DFT results

DFT-PBEsol gives MoV₂WO₁₀ in #81 a formation enthalpy of -2.2 eV/atom.
DFT-PBE gives Rb₄SeS in #123 a volume per atom of 42 Å3/atom.
DFT (LDA) gives ferroelectric orthorhombic ZrO₂ (1 0 0) (film thickness 10.5 Å) (remark: doubtful: the cells may differ in a second way, such as a distortion that only some of them made, so their differences needn't come from the stated change) a theoretical band gap of 3.4 eV. Experiment gives bulk ZrO2 (P21/c) a band gap of 5.5 eV.
DFT-r2SCAN gives Pb₂Cs₂Br₅Cl in #139 a reciprocal of the direction-averaged inverse hole effective mass of 0.185 m_e.
DFT-HSE06 predicts that Ti₂ZrHfS₈ in #1 (remark: doubtful: it includes the strain energy of another functional's geometry) has a HfTiS₄–ZrTiS₄ mixing energy (Pc endmembers as reference) of 0.067 meV per atom.
DFT-PBEsol predicts that Al₄GaP₃Sb₂ (112̄0) in #160 (film thickness 4.1 Å) has an ionization energy of 5.5 eV.
PET-OMat-S (machine-learned potential) gives Sn₃CuZr₅ in #193 a volume per atom of 21 Å3/atom.
PBEsol+D3(BJ) predicts that Ga₃AlP₄ in #215 has a maximum zone-centre phonon frequency ω_max of the modelled cell of 442.7 cm⁻¹ and an AlP–GaP mixing energy (F4̄3m endmembers as reference) of 2.059 meV per atom.
PBE+D3(BJ) gives Zn₂CdMgO₄ in #6 (remark: doubtful: it includes the strain energy of another functional's geometry) a formation enthalpy of -1.6 eV/atom.
HSE06+D3(BJ) gives Zn₃CdMg₂O₆ in #146 a theoretical band gap of 2.9 eV.
vdW-DF-cx gives the (110) surface of RuNiAl2 in P4/mmm (8.5 Å film) a work function φ of 4.7 eV.
MEAM (force field) predicts that Ni₃Pd₂ (1 0 0) in #12 (film thickness 7.4 Å) has a surface energy per unit area of 1.7 J/m².
revPBE gives B₂NP (112̄0) in #156 (film thickness 4.3 Å) a theoretical band gap of 0.2 eV.
DFT-PBE gives Al₂In₃P₃As₂ (112̄0) in #160 (film thickness 4.1 Å) a theoretical direct gap Eg,dir of 2.002 eV.
DFT-PBE gives alpha-Ti in P63/mmc a volume per atom of 17 Å3/atom. In the lab, it shows a volume of 17.66 Å³/atom (diffraction).
DFT-PBE predicts that TiNbBa₂O₆ in #123 has a density of electronic states g(E) within roughly 0.4 eV on either side of the Fermi level of 0.202 states/eV per atom.
optB88-vdW gives a neutral W-on-Mo antisite (site 1 of 2) in WMo2VS8 in Cm (24-atom cell) a density of electronic states g(E) within roughly 0.4 eV on either side of the Fermi level of 0.240 states/eV per atom.
DFT-PBE gives PbNa₆O₅ (1 0 0) in #107 (film thickness 7.8 Å) a surface energy per unit area of 0.8 J/m².
PBE0@PBE predicts that TaGaC₂ (112̄0) in #160 (film thickness 6.9 Å) has a theoretical direct gap Eg,dir of 2.138 eV.
AM05 gives an Al_Si center in GeSi₂O₆ in #5 (Al doping level: 25%) a net μ_spin per cell of 1 μ_B and a largest atomic spin magnetic moment of 0.219 μ_B.
WC gives Cl substituting for O in MgZnO2 in R-3m (1 in 14) a theoretical largest gap near EF of 2.154 eV and a theoretical E_LUMO − E_HOMO of 0.000 eV. Experimentally, Mg0.5Zn0.5O (alloy) has a band gap of 4.5 eV (film).
r²SCAN+D3(BJ) predicts that an isolated sheet of TiHf₄Se₁₀ in #12 (2-layer slab) has an average distance from each atom to its closest neighbor of 2.628 angstrom, a thickness t measured between outermost atomic centres of 9.349 angstrom and an average interlayer spacing of 6.191 angstrom.
DFT (LDA) gives rocksalt ZrC (0 0 1) in #225 (film thickness 14.1 Å) (remark: doubtful: it includes the strain energy of another functional's geometry) a surface energy per unit area of 2.0 J/m². Measurements on ZrC (Fm-3m) find a mean surface energy of 0.9 J/m².
optB88-vdW gives a Hᵢ⁰ center in LuH₂ in #139 ((001)-oriented, in-plane biaxial strain of -2%, supercell size 24 atoms) a density of electronic states g(E) within roughly 0.4 eV on either side of the Fermi level of 0.175 states/eV per atom.
rev-vdW-DF2 predicts that the (10-10) surface of HfTaC2 in R-3m (5.5 Å film) has a work function φ of 4.4 eV.
DFT-PBEsol gives a V_Hf⁰ center in ZrHfO₄ in #115 (24-atom simulation cell) a theoretical largest gap near EF of 3.044 eV and a theoretical E_LUMO − E_HOMO of 0.131 eV.
r²SCAN+rVV10 predicts that the (010) surface of Li2GaAlO4 in C2/m (5.7 Å film) has an ionization energy of 6.5 eV.
optB88-vdW gives rhombohedral AlBiO₃ (remark: doubtful: it includes the strain energy of another functional's geometry) a formation enthalpy of -2.3 eV/atom.
DFT-PBEsol predicts that InCsTe₃ in #14 (remark: doubtful) has a length of lattice vector b of 13.09 angstrom.
DFT-PBE predicts that AgCuNi₂Y₄Mg₂ in #38 has a formation enthalpy of -0.3 eV/atom.
LAK gives a V_Ni⁰ center in nickeline (NiAs) (nickel-rich, 32 atoms/cell) (remark: doubtful: it includes the strain energy of another functional's geometry) a formation energy of 0.6 eV.
RPBE predicts that LiBeIrCu in F-43m has a density of electronic states g(E) within roughly 0.4 eV on either side of the Fermi level of 0.262 states/eV per atom.